| crystal | symmetry | system | theory | remark | result | observed |
|---|---|---|---|---|---|---|
| CI₃F₃Ge | C2/m, no. 12 | - | HSE06+D3(BJ) | - | calculated smallest direct gap 2.812 eV | - |
| C10H6Se2 | P-1 | -1% biaxial strain in the (001) plane | HSEsol | - | calculated smallest direct gap 3.138 eV | - |
| MnPt₂Co₃ | C2/m, no. 12 | uniaxial strain ε = -0.75% along [010] | HISS | - | calculated band gap 0.0 eV | - |
| Ca₂ScSbO₆ | P4/mmm, no. 123 | - | r²SCAN | - | mean electron effective mass 0.38 m_e | - |
| MoNi₉As₂ | P4/mmm, no. 123 | +2.4% isotropic strain within the (110) plane | r²SCAN | - | calculated band gap 0.0 eV | - |
| Zr2WTi2C5 | R-3m | - | CHGNet 0.3.0 (machine-learned potential) | - | volume 11 Å³/atom | - |
| Cu₂MnSiS₃Se | Cm, no. 8 | P = 7.5 GPa | rSCAN | - | largest spin moment on one atom 4.291 μB | - |
| MnTiF₆ | Fm3̄m, no. 225 | -1% isotropic strain within the (111) plane | HSE | - | largest spin moment on one atom 4.229 μB | - |
| La₂AsBr₂ | P3̄m1, no. 164 | in the unit cell of La₂PBr₂ | vdW-DF-C09 | - | density of states within about 0.2 eV of the Fermi level 0.328 states/eV per atom | - |
| Ti2Co3NiAl10 | Amm2 | +1.6% uniaxial strain along [010], other dimensions held | r²SCAN+rVV10 | - | density of states within about 0.4 eV of the Fermi level 0.431 states/eV per atom | - |
| HfO₃ | Cmcm, no. 63 | +1% isotropic strain within the (010) plane | r²SCAN+D3(BJ) | - | median energy of the optical transitions 9.997 eV; energy relative to the unstrained cell 2.228 meV/atom; mean in-plane stress, positive in tension 3.423 GPa | - |
| C₂₂H₁₈B₂ | P2₁/c, no. 14 | - | r²SCAN+D3(BJ) | doubtful: the cell isn't fully relaxed | volume 9 Å³/atom | volume = 9.31 Å³/atom (108 K, diffraction) |
| Y₂Zn₂In | P4/mbm, no. 127 | - | PET-OMAD-S (machine-learned potential) | - | bulk modulus 66 GPa | - |
| Zn₂OS | I4̄2d, no. 122 | - | PET-MAD-S 1.6 (machine-learned potential) | - | shear modulus (Hill average) 37.85 GPa; Young's modulus (Hill average) 101.8 GPa; elastic constant C11 133.3 GPa; elastic constant C12 94.49 GPa; elastic constant C13 96.27 GPa; elastic constant C33 140.5 GPa | - |
| TiRhPtCu | Pmmm, no. 47 | P = 6 GPa | r²SCAN | - | density of states within about 0.2 eV of the Fermi level 0.192 states/eV per atom; mean Fermi velocity 4.363 10⁵ m/s | - |
| Y₈Fe | P6̄2m, no. 189 | - | SevenNet-l3i5 (machine-learned potential) | - | shear modulus (Hill average) 10.19 GPa; Young's modulus (Hill average) 28.41 GPa; elastic constant C11 58.36 GPa; elastic constant C12 42.84 GPa; elastic constant C13 37.00 GPa; elastic constant C33 54.36 GPa | - |
| Sr₃NiO₄ | R3̄c, no. 167 | - | r²SCAN | - | density 5.154 g/cm³; mean distance to the nearest neighbour 2.185 Å; lattice constant a 7.453 Å; lattice constant c 15.49 Å; mean distance from the Sr site to its 7 nearest neighbours 2.633 Å | - |
| Co₂PtNi | Pmmm, no. 47 | - | HSE | - | density of states within about 0.2 eV of the Fermi level 0.488 states/eV per atom; spin polarisation near the Fermi level -57.63 %; largest spin moment on one atom 2.236 μB | - |
| ordered Cs₂KSb₀.₅P₀.₅ | P6̄m2, no. 187 | +2% [0001] uniaxial strain, lateral dimensions fixed | r²SCAN | - | calculated smallest direct gap 0.612 eV | - |
| InGa₆N₄As₃ | R3m, no. 160 | - | HSE12s | - | volume 16 Å³/atom | - |
| RhCo₃Ag₃Pt | P4̄m2, no. 115 | - | MACE-MPA-0 (machine-learned potential) | - | elastic constant C44 66.78 GPa; Poisson's ratio (Hill average) 0.372 | - |
| NaLi₂LuP₂ | P3̄m1, no. 164 | - | r²SCAN | - | mean electron effective mass 0.45 m_e | - |
| Ba₄O₃ | R3̄m, no. 166 | P = 1 GPa | SCAN+rVV10 | - | density of states within about 0.2 eV of the Fermi level 0.359 states/eV per atom | - |
| NpNi₂Si₂ | I4/mmm, no. 139 | - | GGA-PBEsol | - | volume 14 Å³/atom | - |
| Pd₂CuSn | P4/mmm, no. 123 | - | HSE | - | density of states within about 0.2 eV of the Fermi level 0.341 states/eV per atom; mean Fermi velocity 7.787 10⁵ m/s; shear modulus (Hill average) 48.97 GPa; Young's modulus (Hill average) 132.3 GPa; elastic constant C11 189.9 GPa; elastic constant C12 116.7 GPa | - |
| SnBiTe₃ | P2₁/m, no. 11 | - | LDA | doubtful | density of states within about 0.2 eV of the Fermi level 0.523 states/eV per atom | - |
| ordered Al₀.₅Ga₀.₅Te | Cm, no. 8 | - | DD-r²SCANH | - | calculated smallest direct gap 2.229 eV | - |
| GaInPAs | Pmm2 | at 0.5 GPa | GLLB-SC | - | calculated band gap 0.9 eV | - |
| TiCuAl2 | P4/mmm | - | mBEEF | - | volume 14 Å³/atom | - |
| Mg₃Hg₄Se₇ | R3m, no. 160 | R3m ordering, 43% unlike pairs | HSE | - | calculated smallest direct gap 0.761 eV; energy relative to the R3m order with 14% unlike pairs 1.493 meV/atom | - |
| ordered Sr₀.₂Ba₀.₈O | C2/m, no. 12 | - | GGA-PBEsol | - | volume 20 Å³/atom | - |
| Ba₃Hf₂Se₇ | I4/mmm, no. 139 | - | HSE | - | calculated band gap 1.0 eV | - |